Computed values

A Ga atom (bonded to 4 O; 2.90 Å from the defect) at an O vacancy holding two H (charge +2; as one H on metal and a hydroxyl; the missing O was bonded to 3 Ga; nearest metals Ga at 1.8 Å, Ga at 1.9 Å, Ga at 2.2 Å, Ga at 2.8 Å and Ga at 2.9 Å) in amorphous Ga2O3 was studied in r2SCAN (remark: not checked against measurements; a learned potential made the glass; without the cell's charged background, about 0.2 eV higher per unit of positive charge; with the core hole its sign may differ), where its initial-state Ga 1s binding-energy shift (relative to its element's mean in the defect-free film) equals 0.98 eV and its initial-state Ga 1s binding-energy shift (relative to the same atom without the defect) equals 0.32 eV.
Cu substituting for Al at the Σ5 (310)[001] symmetric tilt grain boundary in CsCl-type NiAl (substituting for Al 1.9 Å from the boundary plane, one solute atom per 0.78 nm²) was studied in r2SCAN (remark: not checked against measurements), where its segregation energy from a substitutional site in bulk NiAl (negative if bound) equals 0.09 eV.
the MnP-type NiSi(010) / C11b MoSi2(110) junction (bottom-to-top order, 5:8 surface-cell match, maximum strain 2.4%, 2° twist between close-packed rows of successive crystals) was studied in LAK + Landauer transport (remark: the same calculation in r2SCAN missed its lab check on sharp joins of pure metals; an idealized interface; sensitive to the cell, as the crystal has few channels; a lower structure may exist), where its specific resistance equals 15.5 fΩ m², its mean electron reflection probability (incident from the lower NiSi) equals 91.4 %, its mean electron reflection probability (incident from the upper MoSi2) equals 55.1 % and its Landauer conductance per area equals 0.04733 ×10¹⁵ S/m².
Within r2SCAN, an In atom (bonded to 5 O; 3.77 Å from the defect) at interstitial H (charge +1; as a hydroxyl; nearest metals In at 2.5 Å, Ga at 2.6 Å, Ga at 2.7 Å, Zn at 2.7 Å and In at 3.0 Å) in amorphous InGaZnO4 (remark: not checked against measurements; a learned potential made the glass; without the cell's charged background, about 0.2 eV higher per unit of positive charge; with the core hole its sign may differ) is found to have an initial-state In 1s binding-energy shift (relative to its element's mean in the defect-free film) of 0.15 eV and an initial-state In 1s binding-energy shift (relative to the same atom without the defect) of 0.21 eV.
Within PBEsol + Boltzmann transport with a constant relaxation time, hexagonal Laves phase YOs2 (r2SCAN-relaxed structure) (remark: the same calculation in r2SCAN missed its lab check on Hall coefficients for a constant mean free path; a component's sign depends on the scattering that is assumed) is found to have an ordinary weak-field Hall coefficient at 295 K (negative if electron-like) (field along a) of 2.03 ×10⁻¹⁰ m³/C, an ordinary weak-field Hall coefficient at 295 K (negative if electron-like) (field along c) of -1.93 ×10⁻¹⁰ m³/C and an ordinary weak-field Hall coefficient at 295 K (negative if electron-like) (averaged over directions) of 0.710 ×10⁻¹⁰ m³/C.
SiMe4 adsorbed on bare α-quartz SiO2(0001), closed by siloxane bridges (coverage 0.70 per nm², intact) was studied in r2SCAN+rVV10, where its shortest nonbonded distance from adsorbate H to surface O equals 2.60 Å.
Within rev-vdW-DF2//r2SCAN+rVV10, the etch step (*Si)(*SiH)2SiF + H2O(g) → (*SiH)2SiF(OH) + *SiH (H2O breaking the Si-Si back bond) on (110)-oriented silicon in which every top surface atom carries one H atom (1.25 nm² surface cell) (remark: not checked against measurements) is found to have an adsorption energy before reaction (negative if bound) of -0.22 eV and a reaction energy (from the separated reactants to the product) of -0.50 eV.
In the lab, ScRu (Pm-3m) shows a = 3.203 Å (experimental lattice constant quoted from earlier work). B2 ScRu (space group Pm-3m) was studied in r2SCAN, where its lattice constant a equals 3.1935 Å.
Within HISS + transition-state theory with r2SCAN prefactors, V_O defect in amorphous In-Ga-Zn oxide, In/Ga/Zn = 1/2/1 (structure 1, 171 atoms per cell) (remark: a learned potential made the glass; not checked against measurements) is found to have a log10 of the defect's diffusivity in cm²/s (charge +2, at 100 °C) of -21.1, a log10 of the defect's diffusivity in cm²/s (charge +2, at 200 °C) of -16.8, a log10 of the defect's diffusivity in cm²/s (charge +2, at 300 °C) of -14.1 and a log10 of the defect's diffusivity in cm²/s (charge +2, at 400 °C) of -12.2.
Within a mean-field microkinetic model on r2SCAN+rVV10//rev-vdW-DF2 (worse than guessing on published processes), thermal ALD of Mo on Mo(110) from MoCp(CO)2(NO), then N2O (doses: 10 Pa for 2 s then 100 Pa for 10 s, with 5 s purges) (remark: this model missed its lab check; the model has no sink for the precursor's carbon, so any that stays limits growth; saturation is unsure, as dense layers rebuild the surface; no growth of Mo, with solid MoO2 favoured; that may be false, as this functional puts deposition too far uphill) is found to have a net Mo growth per cycle (100 °C) of 0.00 atoms/nm², a net Mo growth per cycle (200 °C) of 0.00 atoms/nm² and a net Mo growth per cycle (300 °C) of 0.00 atoms/nm².
Within CCSD(T)//PBE0-D3(BJ), the gas-phase reaction Ir(hfac)(CO)2 + NH3 → Ir(NH2)(CO)2 + Hhfac (hfac: hexafluoroacetylacetonato) (remark: not checked against measurements) is found to have a reaction enthalpy at 298 K of 140.7 kJ/mol.
adsorbed Zn(C2H5)(hfac) on ruthenium (0001) (hfac: hexafluoroacetylacetonate) was studied in detailed balance with unit sticking on r2SCAN+rVV10//rev-vdW-DF2 (remark: the same calculation in rev-vdW-DF2 missed its lab check on binding energies), where its log10 of the desorption rate constant in s⁻¹ (200 °C) equals -19.5, its log10 of the desorption rate constant in s⁻¹ (300 °C) equals -12.6 and its log10 of the desorption rate constant in s⁻¹ (400 °C) equals -7.8.
interstitial H in non-crystalline Ga-Zn oxide of metal ratio Ga:Zn = 1:2 (structure 5, 156 atoms per cell) was studied in HISS + transition-state theory with r2SCAN prefactors (remark: a learned potential made the glass; the activation energy is too high, to judge by measurements), where its log10 of the defect's diffusivity in cm²/s (at 100 °C, Fermi level at the conduction band minimum, with trapping at charge -1) equals -28.6, its log10 of the defect's diffusivity in cm²/s (at 200 °C, Fermi level at the conduction band minimum, with trapping at charge -1) equals -23.0, its log10 of the defect's diffusivity in cm²/s (at 300 °C, Fermi level at the conduction band minimum, with trapping at charge -1) equals -19.3 and its log10 of the defect's diffusivity in cm²/s (at 400 °C, Fermi level at the conduction band minimum, with trapping at charge -1) equals -16.7.
Within HSE06 (partly with r2SCAN force constants) + T-matrix and Boltzmann transport, P(Al) in α-Al2O3 (space group R-3c, no. 167) (+2 charge state, 1 × 10²⁰ defects per cm³, excluding phonon scattering by free carriers) (remark: the same calculation in r2SCAN missed its lab check on dopants that give free carriers) is found to have a mean phonon-defect scattering rate from the mass change alone (2 THz) of 0.0016 ns⁻¹, a mean phonon-defect scattering rate from the mass change alone (3 THz) of 0.0091 ns⁻¹, a mean phonon-defect scattering rate from the mass change alone (4 THz) of 0.033 ns⁻¹, a mean phonon-defect scattering rate from the mass change alone (6 THz) of 0.30 ns⁻¹, a mean phonon-defect scattering rate from the mass change alone (8 THz) of 1.8 ns⁻¹ and a mean phonon-defect scattering rate from the mass change alone (12 THz) of 2.4 ns⁻¹.
a free-standing (010) slab of monoclinic (P21/c) Hf0.5Zr0.5O2 with 6 cation layers (alternating Hf and Zr planes, 2×1 supercell, clean surfaces) was studied in HSE06 on r2SCAN+rVV10 geometries (remark: not checked against measurements; the k-mesh can miss a band edge), where its electron affinity (from the bulk band edge, mean of both faces) equals 3.56 eV.
Within r2SCAN ΔSCF on r2SCAN+rVV10 geometries, a Cl atom (bonded to Hf; accepting an H bond from N, accepting an H bond from O; one of 4 alike) of intact adsorbed HfCl4 on Si3N4(0001) (β phase, OH: 6.0 nm⁻², NH: 6.0 nm⁻²) (adsorbate coverage of 0.67 per nm²) (remark: its lab check passed, but had no case like this; the surface is metastable, as it has a lower form; a bond of the surface opens) is found to have a core-level Cl 2p3/2 binding energy (from the vacuum level of the adsorbate-free surface, calibrated to one measured line) of 204.39 eV.
Co_5/m-HfO2(-111) (clean surface) (without surface reaction) was studied in r2SCAN+rVV10 (remark: this method missed its lab check; the flat form isn't level), where its energy of the heaped or upright form less the flat-lying form equals -0.02 eV.
Within r2SCAN on r2SCAN+rVV10 geometries, a surface O atom (bonded to H and In, and to Hf of the adsorbate; 0.8 Å above the adsorbate-free surface's top heavy atom) beside the adsorbed product of the step O-H* + HfCl4 → O-HfCl3* + HCl on bixbyite (Ia-3) In2O3 with a hydroxylated (111) face carrying bridging OH at an areal density of 3.4 nm⁻² (adsorbate coverage of 0.56 per nm²) (remark: the product may have lower forms) is found to have a Bader charge of O (ground state) of -1.29 e and a Bader charge of O (with the core hole, counting its charge) of -0.91 e.
Within r2SCAN, a free-standing [100] NW (diameter 1.27 nm) of Al (space group Fm-3m, no. 225) (32 atoms per unit cell) is found to have a mean change in bond length on relaxing from the ideal cut of -0.6 % and a largest distance between nuclei across the wire of 11.4 Å.
Within LAK on r2SCAN geometries, a Ga atom (bonded to 4 O at 1.79 to 1.88 Å) in amorphous ternary oxide containing gallium and zinc in a mole ratio of 2 to 1 (no defects, quench #2) (remark: such values missed their lab check; a learned potential made the glass) is found to have a quadrupole coupling C_Q of ⁷¹Ga of 19.2 MHz.
Within r2SCAN+rVV10, a free-standing (010) film of 6 cation layers cut from monoclinic (P21/c) ZrO2 (in-plane lattice relaxed, with areas as cut, bare) (remark: not checked against measurements) is found to have a spacing between cation layers 1 and 2 (counted from the surface, mean of both faces) of 2.439 Å, a spacing between cation layers 2 and 3 (counted from the surface, mean of both faces) of 2.686 Å and a spacing between cation layers 3 and 4 (counted from the surface, mean of both faces) of 2.620 Å.
the reaction Rh(EtCp)(chd)* + O* → Rh(cyclo[CH2CHCHCHCHCH])(EtCp)* + OH* on Rh(211) (chd: 1,3-cyclohexadiene) was studied in rev-vdW-DF2 (remark: this method missed its lab check; the barrier may be too low, as DFT didn't follow the whole path; a much lower path may exist), where its activation barrier from the separately adsorbed reactants equals 1.76 eV.
Within ωB97M-V//ωB97X-D3(BJ), the electron-attachment-induced cleavage of vapor-phase AlFBr2 into neutral AlBr2 and the atomic fluorine anion (remark: not checked against measurements) is found to have a thermochemical threshold energy at 0 K of 3.21 eV.
The reaction InH* + 2 F* → In vacancy + InHF2(g) at a top In atom (originally bonded to 6 F) on (01-12) InF3 (1.17 nm² surface cell) was studied in r2SCAN+rVV10 (remark: not checked against measurements; a state may be metastable), where its desorption energy of the etch product equals 3.82 eV.